wurtzite AlN was studied in r²SCANh, where its calculated lowest direct bandgap equals 5.582 eV. In the lab, it shows a band gap of 6.3 eV (2H wurtzite, direct).

fcc Al (+1.5% equibiaxial strain in (001)) was studied in PBE+D4 (remark: doubtful: the k-mesh, or the interpolation on it, may be too coarse), where its volume per atom equals 16.2 A^3/atom. In the lab, unstrained Al (Fm-3m) shows a volume of 16.60 Å³/atom (diffraction).

WGeSi (I4mm) was studied in SevenNet-l3i5 (machine-learned potential), where its enthalpy of formation equals -0.15 eV/atom.

Within PET-OMAD-S (machine-learned potential), Ge3C (P-4m2) is found to have a volume per atom of 16.8 A^3/atom.

3R-AgInO$_{2}$ was studied in mBJ, where its calculated lowest direct bandgap equals 2.452 eV. Experimentally, it has a smallest direct gap of 3.0 eV (3-layer polytype, powder, diffuse reflectance).

B2 RuSi was studied in PBEsol, where its volume per atom equals 12.3 A^3/atom.

WMoCuAl$_{5}$ (P4/mmm) was studied in PET-OMat-S (machine-learned potential), where its volume per atom equals 14.8 A^3/atom.

ordered InSb$_{0.25}$As$_{0.75}$ (P$\bar{4}$3m) was studied in PET-OMAD-S (machine-learned potential), where its enthalpy of formation equals -0.15 eV/atom.

zinc-blende ZnO was studied in PBE, where its calculated lowest direct bandgap equals 0.617 eV. In experiments on it, the band gap is 3.27 eV (zinc blende).

Sc2BC2 (I4/mmm) was studied in PBE, where its enthalpy of formation equals -0.65 eV/atom.

Within PBE, Na (P6$_{3}$/mmc) is found to have an electronic density of states near the Fermi level (within about 0.2 eV) of 0.440 states/eV per atom, a Fermi-surface average of v$_{F}$ of 11.23 10⁵ m/s, a VRH shear modulus G of 4.04 GPa, an aggregate Young's modulus Y (VRH) of 10.46 GPa, a second-order elastic constant C$_{11}$ of 14.27 GPa and a second-order elastic constant C$_{12}$ of 6.40 GPa. In the lab, Na (bcc, Im-3m) shows a shear modulus of 2.53 GPa (298 K) and a Young's modulus of 6.8 GPa.

rock-salt CaS (Fm-3m) (+2.4% uniaxial strain along [001]) was studied in PBEsol on HSE06 bands + SOC, where its direction-averaged μ$_{e}$ at 300 K equals 72.52 cm² V⁻¹ s⁻¹, its electron mobility along the stress direction at 300 K equals 73.32 cm² V⁻¹ s⁻¹ and its μ$_{n}$ (⊥ stress, avg., 300 K) equals 72.11 cm² V⁻¹ s⁻¹.